- NbOBrI2 [C2]: HSE06+D3(BJ) computed width of the largest electronic gap close to E$_{F}$ 1.872 eV, computed occupied-unoccupied gap 1.872 eV
- Ruddlesden–Popper Sr$_{3}$Ti$_{2}$O$_{7}$ [I4/mmm]: LDA computed width of the largest electronic gap close to E$_{F}$ 1.829 eV, computed occupied-unoccupied gap 1.829 eV [measured: band gap = 3.14 eV (powder, UV-visible diffuse reflectance)]
- ordered In$_{0.5}$Al$_{0.5}$P$_{0.5}$Sb$_{0.5}$ [P222$_{1}$]: LC-ωPBE (remark: doubtful: differences from other cells or methods may come from unequal k-meshes, smearings or other settings) computed width of the largest electronic gap close to E$_{F}$ 5.368 eV, computed occupied-unoccupied gap 5.368 eV
- LiZn$_{2}$GaO$_{4}$ [I$\bar{4}$2m], point defect Ag$_{Zn}$, 1 in 8: HSE06 (remark: doubtful: the run may have ended in a false, metastable or unconverged electronic or spin state) computed width of the largest electronic gap close to E$_{F}$ 2.035 eV, computed occupied-unoccupied gap 0.000 eV
- Sr-åkermanite (Sr$_{2}$MgSi$_{2}$O$_{7}$), point defect Ca$_{Mg}$, 1 in 4: evGW@r2SCAN computed width of the largest electronic gap close to E$_{F}$ 7.620 eV, computed occupied-unoccupied gap 7.620 eV [measured: undoped Sr2MgSi2O7 (P-421m): optical gap = 7.29 eV (powder, 10 K, host exciton peak in synchrotron VUV excitation spectrum)]
- Sr$_{2}$FeNbO$_{6}$ [Fm$\bar{3}$m]: HSE06 (remark: not the ground state) computed width of the largest electronic gap close to E$_{F}$ 2.653 eV, computed occupied-unoccupied gap 2.653 eV, maximum site-projected spin moment 4.187 μ_B [measured: band gap = 2.06 eV (cubic double perovskite)]
- KCrSeTe [R3m]: PBEsol computed width of the largest electronic gap close to E$_{F}$ 0.555 eV, computed occupied-unoccupied gap 0.555 eV
- PbN3Br [Pnma, no. 62], O_{N} center (site 3 of 3), 1 in 24: r²SCAN computed width of the largest electronic gap close to E$_{F}$ 2.807 eV, computed occupied-unoccupied gap 0.000 eV
- Ta$_{2}$Te$_{2}$Se, point defect Va$_{Te}^{0}$ (site 1 of 2) in a sheet, 30-atom cell: HISS computed width of the largest electronic gap close to E$_{F}$ 0.321 eV, computed occupied-unoccupied gap 0.321 eV
- MgPtO$_{3}$ [R3c]: rVV10+U+SOC computed width of the largest electronic gap close to E$_{F}$ 1.225 eV, computed occupied-unoccupied gap 1.225 eV
- Ba$_{2}$AlTaO$_{6}$ [Fm$\bar{3}$m], point defect W$_{Ta}$, 1 in 4: r²SCAN computed width of the largest electronic gap close to E$_{F}$ 3.126 eV, computed occupied-unoccupied gap 0.000 eV
- CdGeO$_{3}$ perovskite [Pnma]: DD-r2SCANH computed width of the largest electronic gap close to E$_{F}$ 3.841 eV, computed occupied-unoccupied gap 3.841 eV
- hexagonal LiO [P6$_{3}$/mmc], point defect Be$_{Li}$ (site 2 of 2), 1 in 16: GAM computed width of the largest electronic gap close to E$_{F}$ 2.038 eV, computed occupied-unoccupied gap 0.314 eV [measured: undoped LiO (P63/mmc): optical gap = 3.0 eV (powder, 295 K, UV/Vis diffuse reflectance)]
- MgCuAs [Pnma]: r2SCAN+D3(BJ) computed width of the largest electronic gap close to E$_{F}$ 0.298 eV, computed occupied-unoccupied gap 0.298 eV
- LaGaOSe$_{2}$ [Pca2$_{1}$], point defect Li$_{i}^{0}$, 40-atom cell: PBEsol computed width of the largest electronic gap close to E$_{F}$ 0.890 eV, computed occupied-unoccupied gap 0.000 eV
- cubic SrTiO$_{3}$, point defect Zr$_{Sr}$, 1 in 8: HISS (remark: doubtful: the cell's symmetry or starting geometry may have kept it from a lower structure) computed width of the largest electronic gap close to E$_{F}$ 3.943 eV, computed occupied-unoccupied gap 0.000 eV, total magnetic moment per cell 2 μ_B, maximum site-projected spin moment 0.423 μ_B [measured: undoped SrTiO3 (Pm-3m): band gap = 3.2 eV (298 K)]